| Compound | Space group | System | Method | Remark | Result | experiment |
|---|---|---|---|---|---|---|
| hexagonal Ba2I6Sr | P-62m | - | r²SCAN+rVV10 | - | bulk modulus 28 GPa | - |
| NdMg12 | I4/mmm | (211) surface | r²SCAN | - | surface energy 0.89 J/m2 | - |
| tetragonal MoW4 | I4/m | face: (3 1 2) | r²SCAN | - | mean surface energy of the equilibrium shape 3.54 J/m²; share of the equilibrium shape on its main form of face 37 %; flatness of the equilibrium shape 1.02; elongation of the equilibrium shape 1; sphericity of the equilibrium shape 0.95; formation energy of a 5 nm particle 0.440 eV per atom | - |
| tetragonal AgAlHg2S4 | I-42m | - | r²SCAN | - | formation energy -0.55 eV/atom | - |
| SrCaO2 | R-3m | - | HSE | - | volume 15.4 Å³/atom | - |
| cubic HgTe4Zn3 | P-43m | - | the study of doping limits (r²SCAN+rVV10, against HSE06's band edges) | - | n-type doping limit below the conduction-band bottom 0.40 eV; p-type doping limit above the valence-band top -0.44 eV; lower doping limit -0.44 eV | - |
| trigonal K2O3S | P-3m1 | (0001) surface | r²SCAN | - | ionization potential 3.66 eV | - |
| Hf4Fe4Ge7 | I4/mmm | (100) surface | r²SCAN | - | surface energy 1.64 J/m2 | - |
| rhombohedral IrMn3Zr2 | R-3m | (0001) surface | r²SCAN | - | surface energy 2.17 J/m2 | - |
| monoclinic Bi2Te3 | C2/m | (001) surface | r²SCAN+rVV10 | - | surface energy 0.16 J/m2 | - |
| orthorhombic AgSbTe | Pnma | - | r²SCAN+rVV10 | - | volume 32.6 Å³/atom | - |
| monoclinic AlAu11Ca | C2/m | - | r²SCAN | - | bulk modulus 123 GPa | - |
| hexagonal GaI3O9 | P63 | (10-10) surface | r²SCAN+rVV10 | - | ionization potential 7.75 eV | - |
| CuO | P42/mmc | - | r²SCAN | - | volume 10.8 Å³/atom | CuO (C2/c): volume = 10.13 Å³/atom (diffraction) |
| trigonal O6Ru2Y | P-31m | (0001) surface | r²SCAN | may be polar | surface energy 1.37 J/m2 | - |
| GaPO4 | C2221 | - | r²SCAN | - | volume 14.0 Å³/atom | volume = 13.89 Å³/atom (diffraction) |
| LaLuO3 | Pnma | neutral La vacancy, La-rich | r²SCAN | - | formation energy 12.38 eV | - |
| hexagonal Co2In3Ti3 | P-62m | - | r²SCAN | - | formation energy -0.28 eV/atom | - |
| tetragonal LaO4TiTl | P4/nmm | - | r²SCAN+rVV10 | - | theoretical excess of a free layer's least direct gap over its band gap 0.11 eV; depth of a free layer's highest filled level below the vacuum's 4.87 eV; step in the vacuum level across a free layer 0.00 eV; theoretical excess of a free layer's band gap over the crystal's 0.23 eV; net moment of a free layer 0 μB per nm² | - |
| rhombohedral Li16Mn7MoO48Te8 | R3 | - | HSE | - | volume 9.5 Å³/atom | - |
| orthorhombic Cu3PtY4 | Pmm2 | neutral yttrium vacancy (V_Y), Y-rich chemical potentials | r²SCAN | - | formation energy 2.75 eV | - |
| Sc2GaP | Cmcm | (111) surface | r²SCAN | - | surface energy 1.02 J/m2 | - |
| double perovskite BiLaO6Sr2 | - | - | DD-r²SCANH with spin-orbit coupling | - | theoretical band gap 4.43 eV | - |
| Fe4Co3 | R-3m | (10-17) surface | r²SCAN | - | work function 4.86 eV | - |